Computed values

r2SCAN meta-GGA predicts that Zr₂PdSb₃ in P4̄m2, tetragonal (-1.5% biaxial strain in the (001) plane) has a mean atomic volume of 22.2 A^3/atom.
WC predicts that AgAlS₂ in R3m, rhombohedral has a mean atomic volume of 18.1 A^3/atom. When AgAlS2 (P3m1) is measured, the volume is 18.14 Å³/atom (diffraction).